Calculated properties

Calculations on Sn8W8O33 (space group P1) with r²SCAN+U yield an energy above competing phases of 55 meV/atom.
With r²SCAN+rVV10, we obtain for Cd9Te7Se2 (space group F-43m) a net moment of 0.00 μB/atom.
With r²SCAN, we obtain for AcTh2P3 (space group Immm) a net moment of 0.00 μB/atom.
Calculations on ZnAlCrO4 (space group P4122) with r²SCAN yield a net moment of 0.00 μB/atom.
With HSE, we obtain for IrOsSbTeS2 (space group Pca21) a calculated least direct gap of 1.21 eV and a calculated band gap with spin-orbit coupling of 0.99 eV.
Calculations on SrTi2N3 (010) (space group Immm) with GGA-PBEsol yield a surface energy of 1.24 J/m2.
Calculations on K3VO4 (space group I-42m) with r²SCAN yield a density of 2.40 g/cm³ and a cohesive energy of 4.62 eV/atom.
Calculations on Rh2PtSn (0001) (space group R-3m) (sites: 2) with RPA, on RPBE's structures yield an adsorption energy of CO in the RPA of -1.15 eV.
Calculations on Rb2Co3Ga13 (space group Pmma) with r²SCAN yield a density of 6.14 g/cm³, an energy above competing phases of 49 meV/atom, a cohesive energy of 3.08 eV/atom and a states at Fermi level of 0.28 per eV per atom.
Calculations on PdSeO3 (space group P21/m) with r²SCAN+rVV10 yield a volume of 15.0 Å³/atom. As measured, it has a volume of 15.14 Å³/atom (193 K, diffraction).
Calculations on the (100) surface of BaZn(PO4)F (space group Pna21) with r²SCAN yield a semilocal electron affinity of 0.41 eV and a semilocal ionisation energy of 5.22 eV.
Calculations on KPtGa6 (space group P4/mmm) with r²SCAN yield a density of 6.85 g/cm³, an energy above competing phases of 12 meV/atom, a cohesive energy of 3.31 eV/atom and a states at Fermi level of 0.28 per eV per atom.
With G0W0@r²SCAN, we obtain for calcite (CaCO3) a calculated band gap by G0W0 of 8.86 eV.
With r²SCAN, we obtain for LaNbO4 (10-2) (space group P21/c) a surface energy of 0.91 J/m2.
Calculations on TeSe3 (space group P3121) with G0W0@r²SCAN (with r²SCAN's spin-orbit coupling added) yield a calculated least direct gap by G0W0 with spin-orbit coupling of 1.31 eV and a calculated excess of the least direct gap over the band gap by G0W0 with spin-orbit coupling of 0.04 eV.
Calculations on tetragonal LiYO2 (space group I41/amd) with r²SCAN yield a volume of 12.8 Å³/atom. Experiment gives LiYO2 (P21/c) a volume of 12.87 Å³/atom (diffraction).